Computed values

tantalum tungsten oxide (TaWO₄) (Cmmm), +1% biaxial strain in the (001) plane / DFT-PBE / volume per atom: 11.8 Å³ per atom
PdMg2 (Fm-3m) / rev-vdW-DF2 / volume per atom: 20.6 Å³ per atom
Ag, +1.5% uniaxial strain along [110] / MACE-MPA-0 (machine-learned potential) / volume per atom: 18.1 Å³ per atom [observed: unstrained Ag (Fm-3m): volume = 16.87 Å³/atom (diffraction)]
LiZnPS4 (I-4), at 1 GPa / DFT-PBE / volume per atom: 21.3 Å³ per atom [observed: LiZnPS4 (I-4) at ambient pressure: volume = 20.96 Å³/atom (diffraction)]
Fe3PdPt3Ni5 (Pmmm) / MACE-MPA-0 (machine-learned potential) / volume per atom: 13.0 Å³ per atom
wurtzite AlP (P63mc) / DFT (LDA) / volume per atom: 20.0 Å³ per atom
Sn7Si (P3m1) / DFT-PBEsol / volume per atom: 32.8 Å³ per atom
wurtzite InP / r2SCAN+D3(BJ) / volume per atom: 25.3 Å³ per atom [observed: InP (F-43m): volume = 25.03 Å³/atom (diffraction)]
barium titanium tin oxide (Ba₂TiSnO₆) (Pmm2) / CHGNet 0.3.0+D3(BJ) (machine-learned potential) / volume per atom: 13.8 Å³ per atom
ordered Hf₀.₇₅Zr₀.₂₅O₂ (P4̄3m) / DFT (LDA) / volume per atom: 10.5 Å³ per atom
ordered Sc₀.₅Al₀.₅N (P4/mmm), +1.5% biaxial strain in the (100) plane / PET-MAD-S 1.6+D3(BJ) (machine-learned potential) / volume per atom: 10.1 Å³ per atom
Pd2Si (P-62m), at 7.5 GPa / PET-OMat-S (machine-learned potential) / volume per atom: 13.8 Å³ per atom [observed: Pd2Si (P-62m) at ambient pressure: volume = 13.94 Å³/atom (diffraction)]
Cu₃PS₄ (Pmn2₁) / PET-MAD-S 1.6+D3(BJ) (machine-learned potential) / volume per atom: 16.8 Å³ per atom [observed: volume = 17.52 Å³/atom (diffraction)]
Ti-V compound TiV (Cmmm) / DFT-PBE / volume per atom: 15.2 Å³ per atom
ordered W₀.₅Mo₀.₅Te₂ (Pm), -2% biaxial strain in the (001) plane / PBE+D3(BJ) / volume per atom: 24.3 Å³ per atom
rock-salt AgCl / PET-OMAD-S (machine-learned potential) / volume per atom: 20.2 Å³ per atom [observed: volume = 21.33 Å³/atom (diffraction)]
tungsten oxide (WO₃) (Pbca) / PET-OMat-S (machine-learned potential) (remark: doubtful) / volume per atom: 14.3 Å³ per atom [observed: WO3 (P21/c): volume = 13.24 Å³/atom (diffraction)]
vacancy-ordered double perovskite Cs₂SnCl₆ / DFT-r2SCAN / volume per atom: 32.0 Å³ per atom [observed: volume = 30.78 Å³/atom (diffraction)]
ordered Ge₀.₇₅Sn₀.₂₅ (P4̄m2) / DFT-PBEsol / volume per atom: 25.7 Å³ per atom
InGaO3 (R3c), -0.8% biaxial strain in the (0001) plane / DFT-r2SCAN / volume per atom: 10.9 Å³ per atom [observed: unstrained InGaO3 (P63/mmc): volume = 11.42 Å³/atom (diffraction)]
Cu6ZnBi (Pmm2), -1% biaxial strain in the (010) plane / SevenNet-l3i5 (machine-learned potential) / volume per atom: 14.5 Å³ per atom
Ta-Al compound Ta₃Al₅ (P4/mmm) / PET-OMAD-S (machine-learned potential) / volume per atom: 16.0 Å³ per atom
InSbS₃ (C2/m) / PBE+D3(BJ) / volume per atom: 22.7 Å³ per atom
ordered Cd₀.₅Zn₀.₅Se (R3m) / DFT-PBE / volume per atom: 26.5 Å³ per atom
ordered Ge₀.₁₂₅Si₀.₈₇₅ (R3), -1.5% biaxial strain in the (0001) plane / DFT-PBEsol / volume per atom: 18.0 Å³ per atom
palladium arsenide (Pd₂As) (Cmc2₁), +1.5% biaxial strain in the (001) plane / DFT-r2SCAN / volume per atom: 16.0 Å³ per atom [observed: unstrained Pd2As (Cmc21): volume = 14.98 Å³/atom (diffraction)]
chalcopyrite AgGaSe2 (I-42d) / PBEsol+D3(BJ) / volume per atom: 23.7 Å³ per atom [observed: volume = 24.42 Å³/atom (diffraction)]
W-Pt-Pd compound WPtPd (Imm2) / DFT-PBEsol / volume per atom: 14.8 Å³ per atom
rock-salt HfN / DFT (LDA) / volume per atom: 11.2 Å³ per atom [observed: volume = 11.53 Å³/atom (diffraction)]
Al₃NP₂ (P3m1), -1.5% biaxial strain in the (0001) plane / DFT-r2SCAN / volume per atom: 16.5 Å³ per atom
yttrium scandium indium nitride (YSc₂In₂N₅) (R3̄m) / DFT-PBEsol / volume per atom: 12.3 Å³ per atom
ScPb₂AsS₆ (Fm3̄m) / PET-OMAD-S (machine-learned potential) / volume per atom: 22.0 Å³ per atom